Simulation summary

Compound & Symmetry & System & Theory & Remark & Computed bandgap energy [eV] & measured \\
\hline
Br2Cl4Cs2Hf & C2/m & - & M11 & - & 10.2 & - \\
ordered Sn0.125Si0.375Ge0.5 & P3m1 & - & BEEF-vdW & - & 0.0 & - \\
TaZr3 & Pmm2 & - & sX-LDA & - & 0.0 & - \\
Ga3Te2 & C2/m & - & HSE06 & - & 0.0 & - \\
Fr2I6KY & Fm-3m & - & HSE06 & - & 4.4 & - \\
copper metasilicate & Pmma & - & LDA & not the ground state; doubtful: the gap is so narrow that the bands may be crossed or inverted & 0.0 & CuSiO3 (dehydrated dioptase, R-3): band gap 3.52 eV (powder, 300 K, UV-VIS reflectance) \\
Mn3CuN & P-4m2 & on the lattice of Mn3GaN & MS1 & - & 0.0 & - \\
AsTa2 & P-62m & - & HSE06 & - & 0.0 & - \\
rhombohedral boron nitride & - & - & MN12-SX & - & 5.4 & optical gap 5.95 eV (3-layer polytype, 8 K, micro-photoluminescence) \\
AsBiOSr4 & I4mm & - & HSE06 & - & 1.7 & - \\
BaCdOSe & P63mc & biaxially strained by -0.75% in the (0001) plane & LDA & - & 1.6 & - \\
S8SnTi3 & C2/m & - & HSE06+D3(BJ) & - & 0.3 & - \\
Al3MoNi2 & P4/mmm & - & WC & - & 0.0 & - \\
TiVZn4 & P4/mmm & - & r2SCAN+SOC & - & 0.0 & - \\
Ce2H4Te & R-3m & - & r²SCAN & - & 0.0 & - \\
AlBa2Zn & P4/mmm & - & HSE06 & - & 0.0 & - \\
MgIr2Sn2 & P-3m1 & +1.5% biaxial strain in the (11-20) plane, other dimensions held & HISS+SOC & - & 0.0 & - \\
Cu2ZnSiS2Te2 & C2 & - & PBEsol & - & 0.7 & - \\
V4Ni & C2/m & +3% biaxial strain in the (001) plane & HSE06 & - & 0.0 & - \\
zinc blende beryllium sulfide & - & - & HSE03 & - & 3.8 & band gap 5.5 eV \\
cubic strontium fluoride & Fm-3m & sheared by +3% between the [001] and [110] axes & r²SCAN & - & 7.6 & - \\
NiSi4Ti & R-3m & +0.75% [11-20] uniaxial strain & HSE06 & - & 0.0 & - \\
Ni3PdSi4 & Amm2 & biaxially strained by +2% in the (100) plane & vdW-DF-cx & - & 0.0 & - \\
GeNbTi & P4/nmm & - & r²SCAN & - & 0.0 & - \\
O3PdTe & P21/m & (001) biaxial strain, ε∥ = +1%, ε⊥ = 0 & DD-r2SCANH & - & 2.4 & - \\
3R graphite (carbon) & - & - & optB88-vdW & - & 0.0 & C (phase not stated): band gap 5.2 eV \\
magnesium bromide & R-3m & lattice fixed to that of MgCl2 & HSE06+D3(BJ) & - & 5.9 & unstrained MgBr2 (P-3m1): band gap 8.2 eV \\
Sr2AuP & R-3m & - & PBEsol+D3(BJ) & - & 0.2 & - \\
AlNbTi & P63/mmc & - & PBEsol+DMFT & - & 0.0 & - \\
Na2YBiO4 & P2/m & at 2.5 GPa & r2SCAN+D3(BJ)-ATM & - & 2.6 & - \\
V2WSi6 & C222 & - & PBEsol & - & 0.0 & - \\
CsNaPRb & P63mc & - & evGW0@r2SCAN & - & 1.1 & - \\